Computed values

Task: estimate the r²SCAN result for Y2MnGa10 (I4/mmm, tetragonal).
Answer: atomic volume 18.6 Å³ per atom

Q: What does r²SCAN+rVV10 give for CsRb2TcBr8 (P2/m, monoclinic)?
A: The atomic volume is 33.4 Å³ per atom.

Q: What does r²SCAN give for Ti2TaPb (P4/mmm, tetragonal)?
A: The atomic volume is 18.7 Å³ per atom.

Q: What does r²SCAN give for Ba3ScTa2O9 (P-3m1, trigonal)?
A: The atomic volume is 13.9 Å³ per atom.

Q: What does r²SCAN give for Ca3Pd4Al4 (I-43m, cubic)?
A: The atomic volume is 20.9 Å³ per atom.

Task: estimate the r²SCAN result for RuIrGaAl (Pmmm, orthorhombic).
Answer: atomic volume 13.4 Å³ per atom

Q: What does r²SCAN give for NbFe (R-3m, rhombohedral)?
A: The atomic volume is 14.8 Å³ per atom.

Q: What does r²SCAN give for SrGeSeO6 (P-31c, trigonal)?
A: The atomic volume is 12.6 Å³ per atom.

Q: What does r²SCAN give for Ca2RhIr3Ga4 (P-4m2, tetragonal)?
A: The atomic volume is 18.1 Å³ per atom.

Q: What does r²SCAN give for Sc4SnC2Te (P-6m2)?
A: The atomic volume is 18.3 Å³ per atom.

Task: estimate the r²SCAN+U result for CaW2O2(PO4)2 (Fddd, orthorhombic).
Answer: atomic volume 12.0 Å³ per atom

In the lab, Cr3Ga (Pm-3n) shows a volume of 12.58 Å³/atom (diffraction).
Task: estimate the r²SCAN result for Cr3Ga (Fm-3m, cubic).
Answer: atomic volume 13.6 Å³ per atom

Q: What does r²SCAN give for Ti4ZnC2Bi (P-6m2, hexagonal)?
A: The atomic volume is 14.8 Å³ per atom.

Task: estimate the r²SCAN result for VO(SeO4) (C2/c).
Answer: atomic volume 12.4 Å³ per atom

Q: What does r²SCAN give for ScCu3 (R-3m)?
A: The atomic volume is 14.2 Å³ per atom.

Task: estimate the r²SCAN result for YRhSi3 (Cmmm, orthorhombic).
Answer: atomic volume 17.7 Å³ per atom

Q: What does r²SCAN give for CuAu6Al (Cmmm, orthorhombic)?
A: The atomic volume is 16.5 Å³ per atom.

Task: estimate the r²SCAN result for CaAgO2 (Cmmm, orthorhombic).
Answer: atomic volume 13.2 Å³ per atom

Q: What does r²SCAN give for TlMnScS3 (Cmcm, orthorhombic)?
A: The atomic volume is 22.9 Å³ per atom.

Q: What does r²SCAN give for BaCa2RhIn (P4/mmm, tetragonal)?
A: The atomic volume is 32.1 Å³ per atom.

Q: What does r²SCAN give for Hf4PS5 (C2/m, monoclinic)?
A: The atomic volume is 20.4 Å³ per atom.

Task: estimate the r²SCAN+rVV10 result for CsNiUSe3 (Cmcm, orthorhombic).
Answer: atomic volume 28.2 Å³ per atom

Task: estimate the r²SCAN result for RbAuSiH6 (P1).
Answer: atomic volume 15.7 Å³ per atom

Q: What does r²SCAN give for CuMg14AlO16 (Pmmm, orthorhombic)?
A: The atomic volume is 9.3 Å³ per atom.